Calculated properties

| Crystal | Space group | Case | Method | Remark | Result | experimental value |
|---|---|---|---|---|---|---|
| Hf2CN | P-3m1 | (10-10) surface, 10.9 Å film | WC | doubtful: it includes the strain energy of another functional's geometry | surface energy 2.77 J/m2 | - |
| Al2Ga2GeO8 | C2/m | neutral oxygen self-interstitial, 39-atom cell | HSE06@PBE | - | calculated widest gap near the Fermi level 4.734 eV; calculated gap between filled and empty levels 4.734 eV | - |
| LuRu2Si2 | I4/mmm | Ge substituting for Si, 1 in 10 | DFT-PBE | - | lattice constant a 4.166 Å; lattice constant c 9.506 Å; mean distance from the doped site to its 5 nearest neighbours 2.449 Å; change in volume per atom 0.728 % | - |
| In3P2As | Imm2 | - | PET-OMat-S (machine-learned potential) | - | bulk modulus 54 GPa | - |
| WZ InP | - | (10-10) face, 14.5 Å film | HSE06@PBE | - | calculated smallest direct gap 1.459 eV | InP (P63mc): band gap = 1.42 eV (nanostructure, 300 K, photoluminescence) |
| Al4GaBAs6 | Cm | - | rev-vdW-DF2 | doubtful: it includes the strain energy of another functional's geometry | formation energy -0.28 eV/atom | - |
| GeBi2Se4 | R3m | sheet, 2 layers | DFT (LDA) | doubtful: the k-mesh, or the interpolation on it, may be too coarse | work function 4.67 eV | - |
| Sn4Sr2PbBaO12 | P4/mmm | - | DFT-PBEsol | - | volume 13.6 Å³/atom | - |
| WRe | - | (010) film, about 9 Å thick ({110} on the underlying cubic axes) | DFT-PBE | - | density of states within about 0.2 eV of the Fermi level 1.092 states/eV per atom | - |
| ordered Hf0.5Zr0.25Ti0.25S2 | P2/m | - | DFT (LDA) | doubtful: it includes the strain energy of another functional's geometry | energy of mixing from HfZrS4 and HfTiS4 in the P-3m1 structure 2.646 meV/atom | - |
| ordered Mg0.2Cd0.8Se0.6Te0.4 | R3m | - | DFT-PBEsol | - | calculated smallest direct gap 0.292 eV | - |
| Hf4Al2CN | P-3m1 | neutral N vacancy, 32-atom cell, from the pure elements | DFT-PBEsol | - | formation energy 4.94 eV | - |
| NbSe2 | - | neutral selenium-site vacancy in a sheet, 36-atom cell, Nb-rich | DFT-PBEsol | doubtful | formation energy 0.23 eV | - |
| TiPd2Zn | P4/mmm | Mn substituting for Ti, 25% Mn | WC | - | density of states within about 0.4 eV of the Fermi level 0.685 states/eV per atom; spin polarisation near the Fermi level -2.51 %; net spin moment of the cell 4.468 μB; largest spin moment on one atom 3.909 μB | - |
| VWO4 | Cmmm | - | DFT-HSE06 | not the ground state | largest spin moment on one atom 1.444 μB | - |
| SnTiSi2O8 | P3m1 | - | rigid-ion Morse (force field) | - | volume 21.2 Å³/atom | - |